First-principles data

Task: estimate the r²SCAN result for orthorhombic AgMoO₂(AsO₄) (P2₁2₁2₁, No. 19).
Answer: cell volume per atom 14 Å³ per atom

Q: What does GGA-PBEsol give for the (10-1) surface of LiCa3Ga3 (C2/m)?
A: The surface energy per unit area is 0.7 J/m².

Task: estimate the r²SCAN result for the (012) surface of SrAl2SiO3N2 (P212121).
Answer: surface energy per unit area 1.7 J/m²

Task: estimate the r²SCANh result for tetragonal Zn₃BeS₄ (I-42m, No. 121).
Answer: ΔHf -1.1 eV/atom

Q: What does r²SCAN give for cubic Ag₃TaS₄ (P-43m, No. 215)?
A: The phonon thermal conductivity κph in the direction where it is highest, from the Boltzmann equation with r2SCAN at 300 K is 2.11 W m-1 K-1.

Task: estimate the r²SCAN result for monoclinic Ca₂Si₅N₈ (Cc, No. 9).
Answer: cell volume per atom 12 Å³ per atom

Q: What does r²SCANh give for orthorhombic ZnSnF₄ (Cmc2₁, No. 36)?
A: The cell volume per atom is 14 Å³ per atom.

Task: estimate the r²SCAN result for a (301) slab of orthorhombic HfZr₂N₄ (Pnma, No. 62) (remark: may be polar).
Answer: surface energy per unit area 1.8 J/m²

Task: estimate the HSE06, with r²SCAN's spin-orbit correction result for monoclinic Sr₂YAg₅Se₆ (C2/m, No. 12).
Answer: theoretical photodiode Eg 1.94 eV

Task: estimate the r²SCAN result for WMoB2 (Amm2).
Answer: mass density 12.13 g/cc, E_hull (compound itself excluded from the hull) 13 meV atom⁻¹, E_coh 6.94 eV/atom and N(EF) 0.40 per eV per atom

Q: What does r²SCAN give for hexagonal ThNiAl (P-62m, No. 189)?
A: The λep⟨(ħω)²⟩ is 85.6 meV² and the ω_log (r2SCAN) is 11.8 meV.

Q: What does r²SCANh give for monoclinic Ag₄HgGe₂S₇ (Cc, No. 9)?
A: The theoretical energy gap is 1.6 eV.

Q: What does r²SCAN give for hexagonal molybdenum digermanide (P6₂22, No. 180)?
A: The upshift of the highest-wavenumber Raman line at 1% compressive linear strain is 11.2 cm^-1.

When Ba3B2N4 (P212121) is measured, the volume is 19.25 Å³/atom (diffraction).
Task: estimate the HSE result for orthorhombic barium nitridoborate (P2₁2₁2₁, No. 19).
Answer: cell volume per atom 19 Å³ per atom

Q: What does r²SCAN give for a (30-2) slab of monoclinic CdAl₄As₄S (Cm, No. 8)?
A: The surface energy per unit area is 0.8 J/m².

Task: estimate the r²SCAN result for orthorhombic VNi₂P₃ (Pmc2₁, No. 26).
Answer: ratio of the two largest principal plasma energies (smaller/larger) 0.96, fraction of incident solar radiation absorbed by a flat surface 47 %, light transmittance τv of a layer of thickness 10 nm under daylight illumination 25 %, plasmonic quality factor −ε1/ε2 at 633 nm 0.00, spectral reflectance at 633 nm 49 % and absolute reflectance anisotropy between polarizations at 633 nm 3 points

Q: What does DD-RSH-CAM with spin-orbit coupling give for monoclinic ordered CuGaSe₁.₅S₀.₅ (C2, No. 5)?
A: The theoretical DD-RSH-CAM minimum direct gap minus fundamental gap is 0.00 eV.

Q: What does r²SCAN give for Cu2Te2Se (P-1)?
A: The r2SCAN plasma frequency is 2.01 eV, the r2SCAN resistivity of a square wire of width 8 nm at 300 K is 148.5 micro-ohm cm, the r2SCAN electron-phonon resistivity at 77 K in the Ziman approximation is 30.30 micro-ohm cm, the Drude scattering time τ at 300 K is 8.8 fs, the phonon-limited temperature coefficient of resistivity α (r2SCAN, 300 K) is 0.341 % per K and the maximum-to-minimum directional resistivity ratio from the r²SCAN functional is 5.74.

Q: What does r²SCAN give for orthorhombic Ni₆SiAs (Cmcm, No. 63)?
A: The shear modulus is 83 GPa and the elastic modulus is 220 GPa.

Q: What does r²SCAN, with independent particles give for LaTb4S6 (Cmcm)?
A: The 193 nm k value of the film is 1.69, the index of refraction of the film at 193 nm is 2.34 and the thickness for OD 3 at 193 nm is 61 nm.

Q: What does r²SCAN give for a (110) slab of monoclinic SrZrSi₂O₇ (P2₁/c, No. 14)?
A: The surface energy per unit area is 1.2 J/m².

Task: estimate the HSE result for tetragonal ordered Mg₀.₂Zn₀.₈Te (I-4, No. 82).
Answer: theoretical energy gap 2.4 eV

Task: estimate the r²SCAN result for tetragonal ordered Hf₀.₅Zr₄.₅In (P4/mmm, No. 123).
Answer: ΔHf -0.2 eV/atom

Task: estimate the r²SCAN result for orthorhombic WNi₂ (Immm, No. 71).
Answer: rms Fermi velocity 4.71 10⁵ m/s, ωp (E ∥ a) 6.99 eV, Drude plasma frequency for E ∥ b 4.75 eV and plasma frequency along the c axis 3.70 eV

Q: What does G0W0 from r²SCAN (with r²SCAN's spin-orbit coupling added) give for orthorhombic CsAuTe (Pmma, No. 51)?
A: The theoretical minimum direct band gap (G0W0+SOC) is 2.27 eV and the lowest direct bandgap relative to the fundamental bandgap (one-shot GW with spin-orbit interaction) is 0.00 eV.

Experiment gives Mn5Si3 (P63/mcm) a density of 5.985 g/cm³ (X-ray).
Task: estimate the r²SCAN result for D8₈ Mn₅Si₃.
Answer: mass density 5.89 g/cc, E_hull (compound itself excluded from the hull) -60 meV atom⁻¹, E_coh 4.15 eV/atom and N(EF) 0.35 per eV per atom

Q: What does r²SCAN give for YMgZn2 (Fm-3m) (spin-orbit: if heavy)?
A: The r2SCAN resistivity of a square wire of width 8 nm at 300 K, including any spin-orbit correction is 22.5 micro-ohm cm.

Q: What does HSE give for rhombohedral Sr₆CdHf(BO₃)₆ (R-3, No. 148)?
A: The theoretical energy gap is 6.0 eV.

Q: What does r²SCAN+rVV10 give for monoclinic Sc₆GeTe₅ (C2/m, No. 12)?
A: The cell volume per atom is 25 Å³ per atom.

Task: estimate the r²SCAN result for orthorhombic BaSbTe₃ (P2₁2₁2₁, No. 19).
Answer: incompressibility 23 GPa

As measured, ZrC (Fm-3m) has a density of 6.51 g/cm³ and a cohesive energy of 1530 kJ/mol (B1).
Q: What does r²SCAN give for B1 zirconium monocarbide?
A: The mass density is 6.56 g/cc, the E_hull (compound itself excluded from the hull) is -65 meV atom⁻¹, the E_coh is 7.65 eV/atom and the N(EF) is 0.13 per eV per atom.

Task: estimate the HSE result for orthorhombic PbTi₂O₆ (Pbcn, No. 60) (temperature: 300, grain: 20).
Answer: HSE06 BTE lattice thermal conductivity κL in the best-conducting direction at 300 K 4.56 W m-1 K-1, κL,avg (300 K, isotopically pure, BTE, HSE06) 3.96 W m-1 K-1, relative contribution of four-phonon processes to the scattering of heat-carrying modes at 300 K, from the Boltzmann transport equation with HSE06 5.5 %, Λ at κ_cum/κL = 0.5 (HSE06 phonon BTE, 300 K) 35.9 nm, phonon thermal conductivity along a at 300 K from the BTE with HSE06 force constants 4.14 W m-1 K-1 and b-axis lattice thermal conductivity at 300 K (HSE06, phonon BTE) 3.07 W m-1 K-1